| compound | space group | case | theory | remark | result | expt. |
|---|---|---|---|---|---|---|
| MgCd4Se5 | I-4m2, #119 | +1% uniaxial strain parallel to [110] | vdW-DF-cx | - | E(ε) − E(0) 0.189 meV per atom; uniaxial stress (tension positive) 0.219 GPa | - |
| Y3Mn13C2 | P6/mmm, #191 | - | GGA-PBE | - | calculated band gap on the k-point mesh, which may exceed the true gap (0 if below 0.1 eV) 0.00 eV | - |
| Zn4VN4 | P-43m, #215 | - | GGA-PBEsol | - | density of states within about 0.2 eV of the Fermi energy 0.371 states/eV per atom; spin polarisation near the Fermi level 69.55 %; largest local magnetic moment (spin contribution) 0.845 Bohr magnetons | - |
| Mo4S4Se3Te | P3m1 | +2.25% biaxial strain in the (0001) plane | PBE+D3(BJ) | - | a 3.309 Å; lattice parameter c 24.80 Å; ρ 6.189 g/cc; nearest-neighbor distance averaged over all atoms 2.477 Å; shortest S–neighbor distance in the first coordination shell 2.417 Å; maximum first-shell bond length around sulfur 2.429 Å | - |
| PbTiO2S | P4/mmm, #123 | - | r²SCAN | - | calculated band gap E_g 0.35 eV | - |
| Nb2WRuO8 | Cmm2 | +1% biaxial strain in the (001) plane | GGA-PBE | - | calculated band gap E_g 0.17 eV | - |
| TiTaNbN3 | Imm2, #44 | - | rSCAN | - | density of states within about 0.2 eV of the Fermi energy 0.386 states/eV per atom | - |
| cubic HfO2 | Fm-3m, #225 | - | MACE-MPA-0+D3(BJ) (machine-learned potential) | - | Voigt–Reuss–Hill shear modulus 117.4 GPa; Young's modulus E in the Hill approximation 306.1 GPa; relative energy vs. the P21/c polymorph 55.07 meV per atom; Poisson's ratio (Voigt–Reuss–Hill average) 0.303; longitudinal sound velocity v_l (polycrystalline) 6.185 km/s; polycrystalline transverse sound velocity 3.287 km/s | HfO2 (P21/c): shear modulus = 109.2 GPa (powder, sonic resonance at room temperature); HfO2 (phase not stated): Young's modulus = 220 GPa, Poisson's ratio = 0.25 (bulk value) |
| SnSi4 | R3m | - | GFN1-xTB (tight binding) | - | cell volume per atom 23.7 A^3/atom | - |
| Y6Mn7Al16 | I4/mmm, #139 | - | GGA-PBE | - | largest local magnetic moment (spin contribution) 2.980 Bohr magnetons | - |
| Ca3BeF8 | Cmmm, #65 | - | GGA-PBE | without LO-TO splitting | highest-frequency Γ mode without LO–TO splitting 453 cm⁻¹ | - |
| ScCu2InO4 | P2/m, #10 | under biaxial strain of +0.5% in the (001) plane | revPBE | doubtful | hole effective mass (harmonic mean over directions) 4.308 mₑ | - |
| Pt2Pb7Sn | Cm | - | PET-OMAD-S (machine-learned potential) | - | cell volume per atom 26.4 A^3/atom | - |
| InGaTe3 | C2/m, #12 | - | GGA-PBEsol | - | formation energy -0.15 eV atom⁻¹ | - |
| Fe3CoMn3 | Cm, #8 | - | DFT-LDA | doubtful | density of states within about 0.2 eV of the Fermi energy 1.509 states/eV per atom | - |
| Zr2HfN3 | Immm, #71 | - | GGA-PBEsol | - | cell volume per atom 11.7 A^3/atom | - |
| Sc4Se3S | Pm-3m, #221 | - | GGA-PBE | - | cell volume per atom 19.8 A^3/atom | - |
| FeCo2Ni | C2/m, #12 | - | GGA-PBEsol | - | density of states within about 0.2 eV of the Fermi energy 1.087 states/eV per atom; average Fermi velocity 2.635 10⁵ m/s; spin polarisation near the Fermi level -70.99 %; largest local magnetic moment (spin contribution) 2.597 Bohr magnetons | - |
| Li2NiSiO4 | Fmm2, #42 | - | PET-OMat-S (machine-learned potential) | doubtful | compression modulus 98 GPa | - |
| wurtzite CdSe | - | +1% uniaxial strain parallel to [0001] | GGA-PBEsol | - | E(ε) − E(0) 0.409 meV per atom; uniaxial stress (tension positive) 0.590 GPa | - |
| Sc2O3 | P-421c | - | GGA-PBE | - | cell volume per atom 14.6 A^3/atom | Sc2O3 (Ia-3): volume = 11.80 Å³/atom (diffraction) |
| 2H-WSe2 | P63/mmc | +0.75% biaxial strain in the (0001) plane | GFN1-xTB (tight binding) | - | electron effective mass 0.62 mₑ | - |
| 15R-SiC | R3m | -1.5% biaxial strain in the (0001) plane | BLYP | - | calculated lowest direct band-gap energy E_dir 3.523 eV | unstrained SiC (3C, F-43m): smallest direct gap = 6.0 eV (298 K) |
| NiPt | P3m1, #156 | ferromagnetic order | revPBE | - | formation energy -0.04 eV atom⁻¹ | NiPt (P4/mmm): formation enthalpy = -19 kJ/mol, or -0.096 eV/atom (298 K, calorimetry) |
| rock-salt FeO | - | - | DFT-LDA | - | cell volume per atom 9.2 A^3/atom | volume = 10.12 Å³/atom (298 K, diffraction) |
| Ge3SiO8 | C2 | +2% uniaxial strain along [100] | GGA-PBE | - | a 7.348 Å; unit-cell parameter b 7.156 Å; lattice parameter c 7.182 Å; ρ 3.289 g/cc; nearest-neighbor distance averaged over all atoms 1.709 Å; shortest O–neighbor distance in the first coordination shell 1.635 Å | - |
| ScNiBi | F-43m, #216 | same cell size and shape as ScNiSb | DFT-LDA | - | elastic constant C44 63.68 GPa; Poisson's ratio (Voigt–Reuss–Hill average) 0.289; longitudinal sound velocity v_l (polycrystalline) 4.998 km/s; polycrystalline transverse sound velocity 2.723 km/s; elastic-constant Debye temperature T_D 345.9 K | - |
| wurtzite GaP | P63mc, #186 | under biaxial strain of +1.5% in the (11-20) plane | PET-MAD-S 1.6 (machine-learned potential) | - | E(ε) − E(0) 4.948 meV per atom; average in-plane stress (tensile positive) 2.558 GPa | - |
| MgCdCl4 | - | 2D sheet, same cell size and shape as MgZnCl4 | GGA-PBE | - | nearest-neighbor distance averaged over all atoms 2.526 Å; vertical height h between the lowest and highest atoms 3.019 Å; mean bond length between the Cd site and its 6 nearest neighbours 2.618 Å | - |
| MoTiN2 | P-6m2 | - | DFT-LDA | - | cell volume per atom 9.3 A^3/atom | - |
| LiCu4BiO4 | C2, #5 | - | MACE-MPA-0 (machine-learned potential) | - | formation energy -0.93 eV atom⁻¹ | - |
| Ge9Si | R3m, #160 | -1% uniaxial strain parallel to [11-20] | DFT-LDA | - | cell volume per atom 21.8 A^3/atom | - |